Relaxed structures from a DFT study of interstitial Fe in Al2O3 (R-3c); neutral

They can include metastable forms, forms that only their symmetry keeps from distorting, and reference structures, such as a clean host or a free molecule. Many lattices were held, and may come from another functional.

A supercell with the defect (32 Al, 1 Fe and 48 O atoms, net moment 2 μB), relaxed in r2SCAN:
81
Lattice="-4.7539 -8.2341 0 -9.5079 0 0 -4.7539 -2.7447 -8.6536" pbc="T T T"
Al -9.526 -8.256 -8.415
Al -14.232 -8.239 -8.414
Al -11.884 -4.117 -8.417
Al -7.14 -4.089 -8.415
O -13.33 -9.617 -7.572
O -8.58 -9.605 -7.564
O -11.17 -8.348 -7.572
O -13.537 -6.743 -7.564
O -10.994 -5.476 -7.568
O -13.507 -4.207 -7.567
O -8.781 -4.233 -7.564
O -11.152 -2.665 -7.568
O -6.398 -2.617 -7.572
O -15.826 -8.459 -7.512
O -8.92 -6.763 -7.514
O -6.151 -5.361 -7.515
Al -11.887 -6.866 -6.737
Al -9.502 -2.745 -6.737
Al -4.755 -2.74 -6.737
Al -7.13 -6.863 -6.529
Al -16.627 -9.625 -6.252
Al -11.884 -9.606 -6.255
Al -14.251 -5.47 -6.252
Al -9.529 -5.49 -6.252
O -14.982 -9.733 -5.394
O -10.236 -9.712 -5.411
O -12.618 -8.128 -5.412
O -7.851 -8.137 -5.377
O -10.443 -6.861 -5.394
O -15.175 -6.848 -5.377
O -12.615 -5.606 -5.415
O -7.873 -5.603 -5.377
O -10.231 -4.007 -5.416
O -5.474 -3.994 -5.394
O -12.807 -2.74 -5.415
O -8.044 -2.747 -5.411
Al -14.256 -8.244 -4.561
Al -9.518 -8.233 -4.561
Al -11.884 -4.118 -4.647
Al -7.124 -4.108 -4.561
Al -11.89 -6.871 -4.092
Al -9.496 -2.745 -4.092
Al -4.758 -2.734 -4.092
Al -7.13 -6.861 -4.006
O -13.541 -6.985 -3.259
O -11.141 -5.375 -3.277
O -8.571 -4.117 -3.26
O -3.84 -4.13 -3.277
O -11.164 -2.842 -3.276
O -4.033 -1.246 -3.26
O -10.97 -8.231 -3.242
O -6.207 -8.238 -3.239
O -8.784 -6.971 -3.238
O -6.399 -5.372 -3.238
O -6.396 -2.851 -3.242
O -8.778 -1.266 -3.242
Al -9.486 -5.489 -2.402
Al -4.763 -5.508 -2.402
Al -7.13 -1.372 -2.399
Al -2.388 -1.354 -2.402
Al -11.884 -4.116 -2.124
Al -14.259 -8.239 -1.916
Al -9.513 -8.233 -1.916
Al -7.127 -4.113 -1.916
O -12.616 -8.361 -1.081
O -7.862 -8.314 -1.085
O -5.508 -6.771 -1.086
O -10.234 -6.745 -1.089
O -12.863 -5.617 -1.139
O -8.02 -5.502 -1.085
O -10.095 -4.215 -1.139
O -5.477 -4.235 -1.089
O -7.844 -2.63 -1.082
O -3.188 -2.52 -1.141
O -10.435 -1.373 -1.089
O -5.685 -1.362 -1.081
Al -11.874 -6.89 -0.239
Al -7.13 -6.862 -0.236
Al -9.488 -2.722 -0.239
Al -4.782 -2.739 -0.239
Fe -2.377 -4.117 0.001

A supercell with the defect (64 Al, 1 Fe and 96 O atoms, net moment 2 μB), relaxed in r2SCAN:
161
Lattice="9.5079 -5.4894 -4.3268 0 10.9788 -4.3268 9.5079 5.4894 4.3268" pbc="T T T"
O 7.862 5.624 -7.572
Al 9.512 5.495 -6.732
Al 7.133 6.861 -6.252
Al 11.882 6.864 -6.251
Al 9.527 2.765 -6.247
O 15.828 8.467 -5.463
O 8.785 -1.495 -5.392
O 8.595 1.386 -5.374
O 6.387 2.633 -5.374
O 11.155 2.629 -5.401
O 8.787 4.238 -5.392
O 13.494 4.206 -5.413
O 6.214 5.489 -5.409
O 10.961 5.496 -5.406
O 4.031 6.75 -5.409
O 13.53 6.745 -5.418
O 8.778 6.756 -5.408
O 6.404 8.343 -5.411
O 11.152 8.348 -5.414
Al 9.516 -0.007 -4.561
Al 7.133 4.128 -4.561
Al 11.867 4.114 -4.565
Al 4.756 8.229 -4.567
Al 9.508 8.234 -4.569
Al 14.227 8.242 -4.565
Al 9.513 -2.746 -4.087
Al 11.886 1.372 -4.085
Al 4.754 5.49 -4.085
Al 9.506 5.494 -4.087
Al 14.237 5.463 -4.089
Al 2.395 9.61 -4.089
Al 7.129 9.596 -4.092
Al 11.873 9.62 -4.089
Al 16.628 9.641 -4.089
Al 7.131 1.372 -4.003
O 5.475 9.485 -3.262
O 10.231 9.495 -3.252
O 3.108 11.095 -3.252
O 7.875 11.09 -3.279
O 10.432 -4.113 -3.245
O 7.862 -2.849 -3.246
O 5.48 -1.261 -3.244
O 10.239 -1.261 -3.243
O 8.055 -0.004 -3.23
O 12.801 0.001 -3.245
O 5.477 1.261 -3.23
O 10.237 1.259 -3.244
O 14.983 1.262 -3.248
O 3.11 2.851 -3.246
O 7.861 2.861 -3.23
O 12.609 2.853 -3.24
O 5.677 4.119 -3.244
O 10.422 4.116 -3.246
O 15.186 4.111 -3.236
O 3.11 5.376 -3.24
O 7.858 5.38 -3.243
O 12.591 5.369 -3.246
O 0.733 6.979 -3.236
O 5.484 6.968 -3.245
O 10.231 6.974 -3.245
O 14.843 6.962 -3.19
O 3.301 8.227 -3.248
O 8.048 8.234 -3.245
O 12.767 8.258 -3.24
O 17.624 8.367 -3.19
O 0.769 9.517 -3.24
O 14.983 9.496 -3.236
O 12.617 11.096 -3.248
Al 7.128 -1.382 -2.404
Al 11.887 -1.371 -2.402
Al 9.518 2.747 -2.404
Al 14.259 2.743 -2.402
Al 4.747 2.753 -2.404
Al 2.38 6.86 -2.402
Al 7.129 6.863 -2.402
Al 11.879 6.862 -2.405
Al 4.736 10.959 -2.406
Al 9.535 10.973 -2.406
Al 14.262 10.983 -2.402
Al 16.639 6.862 -2.201
Al 7.131 12.351 -2.126
Al 4.744 -0.002 -1.923
Al 9.515 -0.008 -1.923
Al 14.259 0.006 -1.922
Al 2.376 4.116 -1.925
Al 7.134 4.127 -1.923
Al 11.885 4.119 -1.925
Al 16.647 4.091 -1.92
Al 4.751 8.229 -1.922
Al 9.508 8.23 -1.925
Al 14.235 8.24 -1.92
Al 11.891 12.351 -1.922
O 3.84 -1.371 -1.081
O 8.586 -1.374 -1.083
O 13.322 -1.358 -1.081
O 1.654 -0.108 -1.087
O 6.401 -0.116 -1.097
O 11.152 -0.106 -1.081
O 15.912 -0.065 -1.086
O 4.025 1.486 -1.083
O 8.785 1.484 -1.097
O 13.532 1.489 -1.082
O 1.462 2.744 -1.081
O 6.207 2.749 -1.097
O 10.965 2.747 -1.084
O 15.715 2.749 -1.074
O 4.023 4.006 -1.084
O 8.783 4.006 -1.083
O 13.532 4.009 -1.082
O 1.647 5.598 -1.082
O 6.401 5.594 -1.081
O 11.153 5.597 -1.081
O 3.83 6.858 -1.082
O 8.588 6.856 -1.087
O 13.329 6.863 -1.065
O 6.4 8.1 -1.081
O 11.153 8.116 -1.079
O 8.787 9.717 -1.091
O 13.539 9.718 -1.074
O 6.146 10.846 -1.136
O 11.004 10.955 -1.087
O 8.927 12.251 -1.136
O 11.179 13.844 -1.081
O 15.919 5.587 -1.047
Al 7.131 1.372 -0.323
Al 2.377 1.373 -0.242
Al 11.888 1.376 -0.24
Al 16.645 1.389 -0.238
Al 4.749 5.49 -0.24
Al 9.509 5.49 -0.242
Al 14.251 5.486 -0.234
Al 7.142 9.572 -0.238
Al 11.897 9.593 -0.238
Al 9.533 13.75 -0.238
Fe 7.131 12.351 0
Al 9.519 2.748 0.234
Al 14.262 2.744 0.242
Al 4.746 2.752 0.234
Al 7.125 6.845 0.238
Al 11.882 6.858 0.24
Al 9.544 10.971 0.238
O 5.667 1.358 1.047
O 7.851 2.647 1.047
O 10.441 1.371 1.065
O 15.182 1.378 1.087
O 3.107 2.637 1.082
O 12.617 2.638 1.081
O 5.477 4.24 1.065
O 10.238 4.225 1.082
O 8.055 5.485 1.074
O 12.805 5.487 1.084
O 10.238 6.745 1.082
O 7.858 8.299 1.086
O 10.448 9.592 1.081
O 7.942 10.746 1.137
Al 7.123 4.143 1.92
Al 11.885 4.115 1.925
Al 9.511 8.228 1.922
Al 9.511 5.491 2.402
O 8.585 4.124 3.236
O 8.788 6.973 3.248

A supercell with the defect (32 Al, 1 Fe and 48 O atoms, net moment 2 μB), relaxed in HSE06:
81
Lattice="-4.7509 -8.2288 0 -9.5018 0 0 -4.7509 -2.7429 -8.6486" pbc="T T T"
Al -14.224 -8.234 -8.409
Al -9.52 -8.25 -8.409
Al -11.877 -4.114 -8.411
Al -7.135 -4.087 -8.409
O -13.321 -9.61 -7.568
O -8.574 -9.599 -7.56
O -11.163 -8.343 -7.568
O -13.53 -6.739 -7.56
O -10.987 -5.473 -7.564
O -13.499 -4.205 -7.563
O -8.775 -4.231 -7.56
O -11.145 -2.662 -7.564
O -6.395 -2.615 -7.568
O -15.818 -8.452 -7.507
O -8.913 -6.758 -7.51
O -6.149 -5.359 -7.51
Al -11.88 -6.862 -6.735
Al -9.496 -2.743 -6.735
Al -4.753 -2.738 -6.735
Al -7.126 -6.858 -6.525
Al -11.877 -9.6 -6.25
Al -16.616 -9.618 -6.248
Al -14.243 -5.467 -6.248
Al -9.523 -5.487 -6.248
O -14.972 -9.727 -5.39
O -10.23 -9.706 -5.408
O -12.61 -8.123 -5.409
O -7.846 -8.131 -5.374
O -10.437 -6.857 -5.39
O -15.166 -6.844 -5.373
O -12.607 -5.603 -5.413
O -7.868 -5.6 -5.373
O -10.224 -4.005 -5.413
O -5.47 -3.991 -5.391
O -12.799 -2.738 -5.413
O -8.04 -2.746 -5.408
Al -14.247 -8.239 -4.559
Al -9.513 -8.228 -4.56
Al -11.877 -4.115 -4.648
Al -7.12 -4.105 -4.559
Al -11.883 -6.866 -4.089
Al -9.49 -2.743 -4.089
Al -4.756 -2.733 -4.089
Al -7.126 -6.857 -4.001
O -13.533 -6.981 -3.258
O -11.135 -5.372 -3.275
O -8.566 -4.115 -3.258
O -3.837 -4.128 -3.275
O -11.157 -2.841 -3.274
O -4.031 -1.245 -3.258
O -10.963 -8.226 -3.241
O -6.204 -8.233 -3.236
O -8.778 -6.967 -3.235
O -6.396 -5.369 -3.236
O -6.392 -2.849 -3.24
O -8.773 -1.265 -3.24
Al -9.48 -5.485 -2.401
Al -4.76 -5.505 -2.401
Al -7.126 -1.371 -2.398
Al -2.387 -1.353 -2.401
Al -11.877 -4.113 -2.123
Al -14.25 -8.234 -1.914
Al -9.507 -8.228 -1.914
Al -7.123 -4.11 -1.914
O -12.608 -8.356 -1.081
O -7.858 -8.309 -1.085
O -5.504 -6.767 -1.085
O -10.228 -6.741 -1.089
O -12.854 -5.612 -1.139
O -8.016 -5.498 -1.085
O -10.09 -4.214 -1.139
O -5.473 -4.232 -1.088
O -7.84 -2.628 -1.081
O -3.185 -2.52 -1.141
O -10.429 -1.373 -1.088
O -5.682 -1.361 -1.08
Al -11.867 -6.884 -0.239
Al -7.126 -6.857 -0.237
Al -9.483 -2.722 -0.24
Al -4.779 -2.738 -0.24
Fe -2.375 -4.114 0

A supercell with the defect (32 Al, 1 Fe and 48 O atoms, net moment 2 μB), relaxed in PBEsol:
81
Lattice="-4.7727 -8.2666 0 -9.5455 0 0 -4.7727 -2.7555 -8.6721" pbc="T T T"
Fe -7.159 -6.889 -8.671
Al -14.292 -8.268 -8.43
Al -9.559 -8.287 -8.43
Al -11.932 -4.133 -8.433
Al -7.17 -4.11 -8.431
O -13.381 -9.653 -7.59
O -8.612 -9.643 -7.581
O -11.214 -8.383 -7.589
O -13.593 -6.768 -7.581
O -11.034 -5.499 -7.584
O -8.817 -4.252 -7.58
O -13.563 -4.226 -7.583
O -11.198 -2.672 -7.584
O -6.426 -2.627 -7.59
O -15.893 -8.488 -7.527
O -8.95 -6.788 -7.53
O -6.178 -5.388 -7.531
Al -11.933 -6.894 -6.756
Al -9.54 -2.754 -6.756
Al -4.776 -2.751 -6.756
Al -7.158 -6.891 -6.54
Al -16.695 -9.664 -6.261
Al -11.932 -9.644 -6.266
Al -14.307 -5.493 -6.262
Al -9.566 -5.51 -6.262
O -15.04 -9.772 -5.406
O -10.276 -9.753 -5.423
O -12.667 -8.158 -5.424
O -7.88 -8.17 -5.385
O -15.236 -6.873 -5.384
O -10.485 -6.889 -5.406
O -12.663 -5.632 -5.428
O -7.906 -5.627 -5.384
O -10.27 -4.02 -5.428
O -5.496 -4.009 -5.407
O -12.862 -2.752 -5.427
O -8.079 -2.758 -5.423
Al -11.932 -4.134 -4.664
Al -14.312 -8.277 -4.574
Al -9.557 -8.267 -4.574
Al -7.153 -4.124 -4.574
Al -11.937 -6.898 -4.098
Al -9.534 -2.756 -4.098
Al -4.778 -2.745 -4.098
Al -7.159 -6.888 -4.007
O -13.594 -7.013 -3.265
O -11.184 -5.395 -3.288
O -8.605 -4.133 -3.266
O -3.855 -4.148 -3.288
O -11.21 -2.852 -3.287
O -4.05 -1.25 -3.266
O -11.011 -8.264 -3.249
O -6.228 -8.27 -3.245
O -8.82 -7.002 -3.244
O -6.427 -5.39 -3.244
O -6.423 -2.864 -3.248
O -8.814 -1.269 -3.249
Al -9.524 -5.512 -2.411
Al -4.783 -5.528 -2.41
Al -7.159 -1.378 -2.407
Al -2.396 -1.359 -2.411
Al -11.932 -4.131 -2.131
Al -14.314 -8.271 -1.916
Al -9.551 -8.268 -1.916
Al -7.157 -4.128 -1.916
O -12.664 -8.395 -1.083
O -7.892 -8.351 -1.088
O -10.274 -6.77 -1.092
O -5.527 -6.795 -1.089
O -12.911 -5.633 -1.142
O -8.056 -5.523 -1.088
O -5.498 -4.254 -1.091
O -10.141 -4.233 -1.142
O -7.877 -2.639 -1.083
O -3.197 -2.535 -1.146
O -10.479 -1.379 -1.092
O -5.709 -1.369 -1.082
Al -11.92 -6.912 -0.241
Al -7.159 -6.889 -0.24
Al -4.798 -2.754 -0.242
Al -9.531 -2.735 -0.242
